compound; symmetry; system; functional; calculated direct band gap [eV]; observed
CuAu-ordered Ga0.5Al0.5N; -; shear strain of +3% between the [110] and [001] directions; HSE06@PBE; 4.110; -
trisodium arsenide; P63/mmc, No. 194; -; GW (G₀W₀@PBE); 0.656; -
GST-124; -; freestanding sheet; HSEsol; 0.741; -
monoclinic hafnium dioxide; P21/c, No. 14; -; PBE; 4.205; smallest direct gap = 5.61 eV (monoclinic, powder, 300 K, diffuse reflectance)
Ga2InO6Sc; R3, No. 146; under biaxial strain of +1.5% in the (0001) plane; HSEsol; 4.352; -
Ba2O9Sn3Sr; Pm, No. 6; constrained to the Ba2SrTi3O9 lattice; PBEsol+U; 1.941; -
AlB3N4; P-43m, No. 215; -; GFN1-xTB (tight binding); 5.228; -
CuI6K2Lu; Fm-3m, No. 225; -; HSE06; 3.088; -